First-principles data

## InAlO₃ (R3m)
GW (G0W0 from PBE) results
calculated minimum direct energy gap: 3.871 eV

## 2H-WSe2 (P63/mmc), +4.5% shear strain between [1-100] and [0001]
LDA results
calculated minimum direct energy gap: 1.548 eV
expt.: unstrained WSe2 (2H, P63/mmc): smallest direct gap = 1.73 eV

## Li₁₆TaNbP₈O (R3), biaxially strained by +1% in the (0001) plane
PBE results
calculated minimum direct energy gap: 1.902 eV

## AlSbO4 (P3121)
HSE06 results
calculated minimum direct energy gap: 4.487 eV

## K₂TeOF₄ (Cmcm), under an applied pressure of 5 GPa
HSE06@PBE results
calculated minimum direct energy gap: 6.473 eV

## beta-MoSi₂ (P6₂22), [11̄00] axis strained uniaxially by +1.6%
PBE+D2 results
remark: doubtful: the gap is so narrow that the bands may be crossed or inverted
calculated minimum direct energy gap: 0.447 eV

## pyrochlore In₂Ge₂O₇
HSE06@PBE results
calculated minimum direct energy gap: 2.733 eV
expt.: In2Ge2O7 (C2/m): band gap = 4.43 eV

## ordered MgS₀.₈Te₀.₂ (R3m)
PBE+D3(BJ) results
calculated minimum direct energy gap: 1.215 eV

## hexagonal GeO₂, biaxially strained by +3% in the (0001) plane
GW (G0W0 from PBEsol) results
calculated minimum direct energy gap: 6.039 eV
expt.: unstrained GeO2 (hexagonal, quartz type, P3121): band gap = 6.6 eV

## γ-Y₂Si₂O₇, biaxially strained by -2.25% in the (001) plane
rev-vdW-DF2 results
calculated minimum direct energy gap: 5.094 eV

## CaCdBiF (P4/nmm)
HSEsol results
calculated minimum direct energy gap: 0.723 eV

## InBP₂ (R3m), biaxially strained by +2.4% in the (0001) plane
PBE results
remark: doubtful: the gap is so narrow that the bands may be crossed or inverted
calculated minimum direct energy gap: 0.091 eV

## ordered Mg₀.₂₅Zn₀.₇₅Se (P3m1)
PBEsol results
calculated minimum direct energy gap: 1.228 eV

## HfSn2SiO8 (Cmm2), -2.25% uniaxial strain along [010]
LDA results
calculated minimum direct energy gap: 1.816 eV

## LaInS₃ (P3m1)
HSE06@PBE results
calculated minimum direct energy gap: 2.247 eV

## LaLuO3 (P63/mmc), at 4 GPa
PBE0@PBE results
calculated minimum direct energy gap: 6.004 eV
expt.: LaLuO3 (Pnma): optical gap = 5.6 eV (at an unstated temperature, on a single crystal)